Calculated properties

At the r2SCAN+D3(BJ) level, tetragonal bismuthyl bromide (space group P4/nmm) ((001)-plane biaxial strain: -4.5%) shows a volume per atom of 20.4 Å3/atom. Measurements on unstrained BiOBr (P4/nmm) find a volume of 20.64 Å³/atom (diffraction).
At the r²SCAN level, Cu2Co2Ti3 (space group I4/mmm) (under 3 GPa) shows a volume per atom of 13.2 Å3/atom.
According to PET-MAD-S 1.6+D3(BJ) (machine-learned potential), RnF3 (space group P21/c) has a volume per atom of 18.6 Å3/atom.
According to N12, MoB4 (molybdenum tetraboride) (space group Immm) has a volume per atom of 8.4 Å3/atom.
According to PET-OMAD-S (machine-learned potential), Ga3Au4La (space group P4/mmm) has a volume per atom of 19.6 Å3/atom.
At the GGA-PBEsol level, Y3RuSn3Ge2 (space group P-62m) (+1.5% uniaxial strain along [1-100]) shows a volume per atom of 21.7 Å3/atom.
According to HSE, Sr3WO6 (tristrontium tungstate) (space group C2/m) has a volume per atom of 14.9 Å3/atom.
At the SCAN+rVV10 level, In2TeSe (space group Fmmm) ((010)-plane biaxial strain: -2.25%) shows a volume per atom of 29.2 Å3/atom.
At the r²SCAN level, Pt8La2P (space group Amm2) shows a volume per atom of 18.6 Å3/atom.
According to GGA-PBEsol, ScP (scandium phosphide) (space group P63/mmc) has a volume per atom of 18.7 Å3/atom. Measurements on ScP (Fm-3m) find a volume of 18.74 Å³/atom (diffraction).
At the rev-vdW-DF2 level, AlGaS2 (space group P-6m2) shows a volume per atom of 21.7 Å3/atom.
According to r2SCAN+D3(BJ), C2Cl4 (space group P21/c) (at 2 GPa) has a volume per atom of 19.2 Å3/atom.
At the r²SCAN level, CoPt2TiGe2 (space group P-6m2) (under 6 GPa) (remark: doubtful) shows a volume per atom of 14.3 Å3/atom.
At the mBEEF level, NbTiN2 (space group P4/mmm) ((001)-plane biaxial strain: +1.6%) shows a volume per atom of 10.3 Å3/atom.
According to GGA-PBEsol, WSe3O12 (space group C2) ([001] axis strained uniaxially by -2%) has a volume per atom of 9.7 Å3/atom.
According to CHGNet 0.3.0 (machine-learned potential), Mg8SeTe7 (space group Pmm2) (+4.5% uniaxial strain along [010]) has a volume per atom of 33.7 Å3/atom.